Calculated properties

With r2SCAN+U, we obtain for NbFeO4 in P-421m a theoretical band-gap energy of 2.42 eV. Experimentally, NbFeO4 (phase not stated) has an optical gap of 2.05 eV (indirect, photoelectrolysis quantum efficiency).
With HSE06, we obtain for BiO2 in P42/mnm a theoretical band-gap energy of 0.00 eV. Experimentally, BiO2 (C2/c) has a band gap of 2.0 eV (powder).
With r2SCAN+U, we obtain for CrMnI5 in C2/m a theoretical band-gap energy of 1.15 eV.
With HSE06, we obtain for Sn2BiTlS6 in Pmn21 a theoretical band-gap energy of 1.78 eV.
With r2SCAN+U+rVV10, we obtain for CoOF in Pmmn a theoretical band-gap energy of 1.61 eV.
Calculations on SrCoOSe in R3m with HSE06 yield a theoretical band-gap energy of 2.95 eV.
With r²SCAN, we obtain for MgCsH3 in R-3m a theoretical band-gap energy of 3.07 eV.
Calculations on SrTlI3 in Cmcm with HSE06 yield a theoretical band-gap energy of 4.13 eV.